Computed values

formula  space group  system  theory  remark  mean atomic volume [Å3/atom]  measured
NiCr2O4  Fd-3m  +4.5% biaxial strain in the (001) plane  r2SCAN  -  10.4  unstrained NiCr2O4 (Fd-3m): volume 10.24 Å³/atom (302 K, diffraction)
half-Heusler LuNiSb  F-43m  +2.4% biaxial strain in the (111) plane  MACE-MPA-0 (machine-learned potential)  -  21.0  unstrained LuNiSb (F-43m): volume 20.04 Å³/atom (diffraction)
PbSrSn₂O₆  #225  -  MACE-MPA-0 (machine-learned potential)  -  13.9  -
Mo2SSe3  P-3m1  -  GFN1-xTB (tight binding)  doubtful: it relaxed to a cell whose proportions differ from the given one's by over 8%  19.7  -
ordered Ge₀.₆₂₅Sn₀.₃₇₅  #156  -  PBE  -  28.4  -
InGa₂N₃  #21  -  GFN1-xTB (tight binding)  -  14.1  -
rocksalt silver chloride  -  at 1 GPa  r2SCAN  -  20.9  AgCl (Fm-3m) at ambient pressure: volume 21.33 Å³/atom (diffraction)
Co5Ag2Cu  P3m1  -  EAM (force field)  -  12.9  -
M'-YTaO4  P2/c  at 5 GPa  PBE  -  12.2  YTaO4 (P2/c) at ambient pressure: volume 12.25 Å³/atom (diffraction)
ordered W₀.₅Mo₀.₅S₂  #187  +1.5% uniaxial strain parallel to [0001]  GFN1-xTB (tight binding)  doubtful: it relaxed to a cell whose proportions differ from the given one's by over 8%  17.5  -
Ni₂Ge (dinickel germanide)  #194  at 6 GPa  WC  -  11.1  -
CrFePtNi  #25  -  PBEsol  -  12.1  -
LiAg₃O₂  #166  at 7.5 GPa  SevenNet-0 (machine-learned potential)  -  15.3  LiAg3O2 (Ibam) at ambient pressure: volume 14.10 Å³/atom (diffraction)
SrScIr₄  #216  (001) biaxial strain, ε = +4.5%  SevenNet-l3i5 (machine-learned potential)  -  18.6  -
NiO (nickel oxide)  #166  +2.4% uniaxial strain parallel to [0001]  MACE-MPA-0 (machine-learned potential)  -  9.7  unstrained NiO (Fm-3m): volume 9.12 Å³/atom (diffraction)
CaGa2Al2  Imm2  -  PBEsol  -  20.3  CaGa2Al2 (I4/mmm): volume 20.16 Å³/atom (diffraction)
VReS3Se  P3m1  -  PBE+D3(BJ)  -  16.9  -
ordered Zr₀.₇₅Ti₀.₂₅O₂  #25  -  rigid-ion Morse (force field)  -  11.3  -
Hf₂W₂N₅  #12  (001) biaxial strain, ε = +3%  LDA  -  11.4  -
ordered AgCl₀.₅Br₀.₅  #156  -  optB88-vdW  -  29.3  -
IrCoAl₂  #225  -  MACE-MPA-0 (machine-learned potential)  -  12.8  -
Sr₂BiTaO₆  #123  -  PBE  -  15.6  -
BaAl₂TiO₆  #155  -  r2SCAN  -  10.8  -
Bi₃Sb₅  #8  Cm ordering, 42% unlike pairs  PBE+D3(BJ)  -  32.4  -